DFT results

trigonal In2GaP2As (P3m1) by DFT (PBEsol) → Debye temperature from elastic constants 303.9 K
hexagonal GeS (germanium(II) sulfide) (P6_3mc) by rev-vdW-DF2 → lowest Γ-point phonon frequency excluding acoustic modes (imaginary reported as negative) 46.02 cm^-1
BaBi2Te4, atomically thin sheet by DFT (LDA) → average electron effective mass 0.11 m_0
monoclinic Mg2SnGeO6 (Cm) by HSE06@PBE → calculated VBM–CBM gap 2.0 eV
monoclinic InAlS3 (Cm), -3% [010] uniaxial strain, lateral dimensions fixed by CHGNet 0.3.0+D3(BJ) (machine-learned potential) → E(ε) − E(0) 4.699 meV per atom, uniaxial stress (tension positive) -2.754 GPa
cubic Pb4Te3Se (Pm-3m), +2% uniaxial strain parallel to [110] by DFT (PBE) → average volume per atom 34 Å3/atom
orthorhombic SiGe (Pmma) by DFT (PBEsol) → lowest Γ-point phonon frequency excluding acoustic modes (imaginary reported as negative) 93.09 cm^-1
trigonal Zn2SeTe (P3m1) by Stillinger-Weber (force field) → average volume per atom 26 Å3/atom
MgLi2Sn (Fm-3m) by DFT (PBE) → density ρ 3.496 g/cm³, nearest-neighbor distance averaged over all atoms 2.893 Å, lattice parameter a 6.680 Å, Li-site bond length averaged over the 8 nearest neighbours 2.893 Å [expt.: a = 6.764 Å]
AlN (aluminium nitride), at p = 12 GPa by DFT (PBE) → lowest Γ-point phonon frequency excluding acoustic modes (imaginary reported as negative) 235.2 cm^-1, relative permittivity ε_r (electronic contribution, averaged over directions) 4.458, direction-averaged n(0) 2.111, n_e − n_o 0.052 [expt.: AlN (P63mc) at ambient pressure: electronic permittivity 4.6, refractive index 2.15 (at 413.3 nm)]
hexagonal TiSSe (P-6m2) by DFT (LDA) (remark: doubtful) → D(E) averaged from about 0.2 eV below to about 0.2 eV above E_F 0.391 states/eV per atom
half-Heusler DyPtBi, +0.5% equibiaxial strain in (001) by AM05+U (remark: doubtful: the cells may be in different spin or electronic states, so their differences needn't come from the stated change) → net magnetic moment μ 1.7 μ_B/atom
rhombohedral Ga4AsSb3 (R3m), +1.5% equibiaxial strain in (0001) by DFT (PBEsol) → average volume per atom 28 Å3/atom
trigonal InAlN2 (P3m1), -0.75% uniaxial strain parallel to [0001] by CHGNet 0.3.0+D3(BJ) (machine-learned potential) → average volume per atom 13 Å3/atom
monoclinic TiPt2NiSi4 (Pm), +2% equibiaxial strain in (010) by DFT (LDA) → D(E) averaged from about 0.2 eV below to about 0.2 eV above E_F 0.622 states/eV per atom
Na3AsS4 (P-421c) by DFT (PBE) → average volume per atom 23 Å3/atom
orthorhombic Ge3HfSn2S9 (Cmmm) by DFT (PBE) (remark: doubtful: it includes the strain energy of another functional's geometry) → ΔE_f -0.1 eV atom⁻¹
rhombohedral W4RuNi (R-3m) by SevenNet-l3i5 (machine-learned potential) (remark: doubtful: it relaxed to a cell whose proportions differ from the given one's by over 8%) → lowest Γ-point phonon frequency excluding acoustic modes (imaginary reported as negative) -54.32 cm^-1
InGaAlP3 (P3m1) by DFT (PBEsol) → elastic constant C13 41.97 GPa, elastic constant C33 157.0 GPa, elastic constant C44 36.90 GPa, Poisson's ratio ν_H in the Hill approximation 0.272, theoretical Vickers hardness (H_v, empirical model) 6.351 GPa, aggregate compressional wave velocity V_P 5.907 km/s
HfNb3WC5 (R3m), -1% biaxial strain in the (0001) plane by DFT (PBEsol) → average volume per atom 11 Å3/atom
WMoTe4 (P-6m2), +3% biaxial strain in the (0001) plane, other dimensions held by rev-vdW-DF2 → nearest-neighbor distance averaged over all atoms 2.756 Å, shortest W–neighbor distance in the first coordination shell 2.758 Å, longest W–neighbour distance in the first coordination sphere 2.758 Å
Al2InGa3Sb6 (P31m), +2.4% biaxial strain in the (0001) plane by MACE-MPA-0 (machine-learned potential) → E(ε) − E(0) 10.90 meV per atom, half-trace of the in-plane stress tensor (compression negative) 2.275 GPa
spinel MgRh2O4 (Fd-3m) by revPBE → average volume per atom 12 Å3/atom [expt.: volume 11.08 Å³/atom (diffraction)]
BO2N, atomically thin sheet, uniaxial strain of +1% in the sheet plane, transverse to the shortest primitive vector by PBE0@PBE (remark: doubtful) → ionization potential 9.1 eV
rhombohedral Ni7SnO12 (R-3) by PBE+U → net magnetic moment μ 0.4 μ_B/atom
tetragonal Mg2SnSiN4 (I-4), +4.5% equibiaxial strain in (001) by GLLB-SC → calculated minimum direct band gap 3.957 eV
monoclinic MnFe4Co3 (Pm), -1.5% uniaxial strain parallel to [001] by DFT (r2SCAN) → D(E) averaged from about 0.2 eV below to about 0.2 eV above E_F 0.401 states/eV per atom, spin polarization around the Fermi energy -27.24 %, maximum site-projected spin moment 3.061 μ_B
rhombohedral Sc3HfRu8 (R3m) by PET-OMat-S (machine-learned potential) → average volume per atom 16 Å3/atom
ScYN2 (C2/m) by LAK (remark: doubtful) → average electron effective mass 0.23 m_0
rhombohedral HfGeO4 (hafnium germanate) (R-3m) by revTPSS → harmonic mean of the directional hole effective masses 0.952 m_0
Mg2SnBr6, atomically thin sheet, in-plane strain: -3%, biaxial by DFT (PBE) → ionization potential 6.2 eV
orthorhombic Ba2Ta2O7 (Imma), +1.5% equibiaxial strain in (010) by DFT (r2SCAN) → longest Ta–neighbour distance in the first coordination sphere 2.053 Å, perpendicular strain ε_⊥ along the (010) normal -1.355 %